In experiments on K (Im-3m), the C44 is 1.88 GPa (cubic, single crystal, 295 K) and the Poisson's ratio is 0.35 (bcc). Calculations on bcc potassium metal with r2SCAN+D3(BJ)+SOC yield a C44 of 2.73 GPa and a VRH Poisson's ratio of 0.332.

With PET-MAD-S 1.6 (machine-learned potential), we obtain for Sn3Ga3Au2Ir2 (Pm, No. 6) (remark: without LO-TO splitting) a top zone-centre optical mode of 282 1/cm.

Calculations on ordered Ge0.125Si0.875 (R3m, No. 160) ((0001) plane strained biaxially by -0.8%) with Tersoff (force field) yield an E(ε) − E(0) of 1.629 meV per atom and an average in-plane stress (tensile positive) of -1.668 GPa.

With PET-OMat-S (machine-learned potential), we obtain for orthorhombic CsPbBr3 (Pnma) an E_form of -1.46 eV/atom.

With PBE, we obtain for LuGa2AlO6 (Cm) a volume of 12.4 Å³/atom.

Experiment gives InS (β, orthorhombic, Pnnm) at ambient pressure a band gap of 2.07 eV (indirect). Calculations on InS (indium(II) sulfide) (R3m, No. 160) (at a pressure of 1.5 GPa) with vdW-DF-cx yield a calculated VBM–CBM gap of 0.77 eV.

With PBE+U, we obtain for FeCu2OF5 (P31, No. 144) an E_form of -1.91 eV/atom.

With rev-vdW-DF2, we obtain for BiCsF4 (R-3m, No. 166) (remark: doubtful) a CBM effective mass of 1.28 m_0.

In the lab, BaBrI (Pnma) at ambient pressure shows a band gap of 5.58 eV (measured exciton peak). Calculations on BaBrI (F-43m, No. 216) (at a pressure of 4 GPa) with PBE yield a calculated minimum vertical band gap of 4.027 eV.

With GFN1-xTB (tight binding), we obtain for ReMo3S8 (P-6m2, No. 187) (remark: doubtful: it relaxed to a cell whose proportions differ from the given one's by over 8%) a volume of 17.7 Å³/atom.

With PBE, we obtain for Ni2CoFeB2 (Fmm2, No. 42) an electronic DOS in a window of about ±0.2 eV centered on the Fermi energy of 0.917 states/eV per atom, a spin polarisation near the Fermi level of -38.87 % and a largest local magnetic moment (spin contribution) of 2.057 μB.

Calculations on MnNi (Amm2) (+1% uniaxial strain along [010]) with r²SCAN yield a largest local magnetic moment (spin contribution) of 3.276 μB.